Computed values

1. monoclinic Ge1 Nb3 Ni3 Si2 Sn1 in Pm, monoclinic: rev-vdW-DF2 formation energy -0.34 eV/atom
2. tetragonal Ge1 Mo1 Si1 in P4mm, tetragonal: MACE-MPA-0 (machine-learned potential) formation energy -0.31 eV/atom
3. SnMgO2 in P21/m: PBEsol+D3(BJ) formation energy -1.90 eV/atom
4. InN in F-43m: rev-vdW-DF2 formation energy -0.02 eV/atom; vs experiment: InN (P63mc): formation enthalpy -4.2 kcal/mol (298 K)
5. cubic TiWCo4 intermetallic in F-43m, cubic: DFT-PBE formation energy -0.11 eV/atom
6. orthorhombic rubidium lanthanum silicide (RbLaSi4) in Pmmm, orthorhombic: DFT-PBEsol formation energy -0.24 eV/atom
7. monoclinic scandium gallium aluminum oxide (ScGaAl2O6) in Cm, monoclinic: DFT-PBEsol formation energy -2.82 eV/atom
8. orthorhombic zirconium vanadium silicide (ZrV3Si8) in C222, orthorhombic: DFT-PBEsol formation energy -0.53 eV/atom
9. tetragonal scandium palladium carbide (ScPdC2) in P4/nmm, tetragonal: PET-OMat-S (machine-learned potential) formation energy -0.11 eV/atom
10. HfNbRe2 in C2/m: DFT-PBEsol formation energy -0.14 eV/atom
11. orthorhombic magnesium zinc selenide (Mg5Zn2Se7) in Immm, orthorhombic: DFT-r2SCAN formation energy -1.18 eV/atom
12. tetragonal indium aluminum nitride (In7AlN8) in P-42m, tetragonal: PBE+D3(BJ) formation energy -0.26 eV/atom
13. Mg2PCl in R3m: DFT-PBE formation energy -0.88 eV/atom
14. trigonal Se2 Sn3 Te1 in P-3m1, trigonal: MS2 (remark: doubtful: it includes the strain energy of another functional's geometry) formation energy -0.35 eV/atom
15. hexagonal calcium copper sulfide (Ca2CuS3) in P-6, hexagonal: PET-OMat-S (machine-learned potential) formation energy -1.10 eV/atom
16. tetragonal beryllium cobalt oxide (BeCo3O4) in I-42m, tetragonal: AM05 (remark: not the ground state; doubtful: it includes the strain energy of another functional's geometry) formation energy -1.04 eV/atom
17. orthorhombic tungsten carbide (WC) in Cmcm, orthorhombic: LAK (remark: doubtful: it includes the strain energy of another functional's geometry) formation energy 0.47 eV/atom; vs experiment: WC (P-6m2): formation enthalpy -40.1 kJ/mol (at 298 K, by combustion calorimetry)
18. monoclinic Al2 In4 P3 Sb3 in Cm, monoclinic: DFT-PBE formation energy -0.16 eV/atom
19. monoclinic Ge3 Mo2 Si1 in Pm, monoclinic: DFT-r2SCAN formation energy -0.21 eV/atom
20. hexagonal vanadium germanide (V3Ge) in P63/mmc, hexagonal: rSCAN (remark: doubtful: it includes the strain energy of another functional's geometry) formation energy -0.25 eV/atom; vs experiment: V3Ge (cubic, Pm-3n): formation enthalpy -141.2 kJ/mol (298 K)
21. Fe3Ni5Zn2 in P4/mmm: DFT-PBE formation energy -0.12 eV/atom
22. rhombohedral aluminum indium oxide (AlIn3O6) in R3, rhombohedral: DFT-PBE formation energy -1.88 eV/atom
23. SnGePb6 in P-42m: DFT-PBEsol formation energy 0.28 eV/atom
24. monoclinic Bi1 Ga1 Se2 Te1 in Cm, monoclinic: rev-vdW-DF2 formation energy -0.34 eV/atom